Simulation summary

At the AM05 level, L12 TaRh3 shows a lattice constant a of 3.839 Å. Measurements on it find a = 3.86 Å.